Calculated properties

monoclinic Au₃HSe₂O₈ in No. 12 was studied in r²SCAN, where its volume equals 16.1 Å³ per atom.
Within r2SCAN+rVV10, trigonal AlSbSiO₆ in No. 143 is found to have a volume of 11.5 Å³ per atom.
Within r²SCAN, tetragonal Cs₂Au₂Sn in No. 122 is found to have a volume of 37.7 Å³ per atom.
Within r2SCAN+rVV10, monoclinic AgGeSb₂ in No. 6 (non-spin-polarized) is found to have a volume of 25.4 Å³ per atom.
tetragonal YZn₃GaBi₄ in No. 107 was studied in r2SCAN+rVV10, where its volume equals 25.1 Å³ per atom.
Within r2SCAN+D4, GeSb4Se4 in P-3m1 is found to have a volume of 27.5 Å³ per atom.
rhombohedral Fe₄Sc₂O₉ in No. 167 was studied in r2SCAN+U, where its volume equals 11.0 Å³ per atom.
Within r2SCAN+rVV10, trigonal LiZn₃Sc₂S₆ in No. 156 is found to have a volume of 18.6 Å³ per atom.
monoclinic Sb₄Se₅S in No. 11 was studied in r2SCAN+rVV10, where its volume equals 27.4 Å³ per atom.
Within r2SCAN+rVV10, triclinic W₃S₇ in No. 1 is found to have a volume of 19.4 Å³ per atom.
monoclinic Mg₅Te₄S in No. 4 was studied in r2SCAN+rVV10, where its volume equals 30.8 Å³ per atom.
Within GGA-PBEsol, NiPd3Cu2 in P4/mmm is found to have a volume of 12.9 Å³ per atom.
Within r²SCAN, trigonal Ti₃Nb₅S₁₂ in No. 150 is found to have a volume of 18.1 Å³ per atom.
Within r²SCAN, monoclinic MnFeSi₅ in No. 6 is found to have a volume of 13.1 Å³ per atom.
hexagonal FeSc₂AlO₆ in No. 187 was studied in HSE06, where its volume equals 10.8 Å³ per atom.
CuHgPCl in I41/amd was studied in r2SCAN+rVV10, where its volume equals 25.1 Å³ per atom.
Within r²SCAN, LiAg2AsO4 in P-42c is found to have a volume of 13.3 Å³ per atom.
Within r²SCAN, tetragonal Sr₃Sc₂O₅Se in No. 123 is found to have a volume of 16.6 Å³ per atom.
InZrTaN4 in Pnma was studied in r²SCAN, where its volume equals 13.4 Å³ per atom.
monoclinic VOF in No. 10 was studied in r2SCAN+U, where its volume equals 10.8 Å³ per atom.
tetragonal VMoI₆ in No. 84 was studied in r2SCAN+U+rVV10, where its volume equals 38.1 Å³ per atom.
Within r²SCAN, monoclinic Nb₂InSn in No. 10 is found to have a volume of 21.5 Å³ per atom.
Within r²SCAN, V₂SnC MAX phase is found to have a volume of 13.5 Å³ per atom.
tetragonal Ta₂WC₂ in No. 129 was studied in r²SCAN, where its volume equals 12.2 Å³ per atom.
LaSi3As5 in P1 was studied in r2SCAN+rVV10, where its volume equals 23.9 Å³ per atom.
Within r2SCAN+U, tetragonal RbFeO₂ in No. 138 is found to have a volume of 18.5 Å³ per atom. In the lab, RbFeO2 (Pbca) shows a volume of 16.86 Å³/atom (298 K, diffraction).
Fe7Al8 in C2/m was studied in r²SCAN, where its volume equals 12.8 Å³ per atom.
monoclinic Sc₂Te₃ in No. 12 (non-spin-polarized) was studied in r2SCAN+rVV10, where its volume equals 29.9 Å³ per atom. When Sc2Te3 (Fddd) is measured, the volume is 29.41 Å³/atom (298 K, diffraction).
Within r2SCAN+rVV10, monoclinic Pt₁₇P₂₂ in No. 15 (non-spin-polarized) is found to have a volume of 15.7 Å³ per atom.
Ag2AlBO4 in P-42m was studied in r²SCAN, where its volume equals 10.8 Å³ per atom.
Within r2SCAN+rVV10, orthorhombic LaAl₃O₆ in No. 36 is found to have a volume of 11.8 Å³ per atom.
BaAlSn3 in C2/m was studied in r²SCAN, where its volume equals 31.2 Å³ per atom.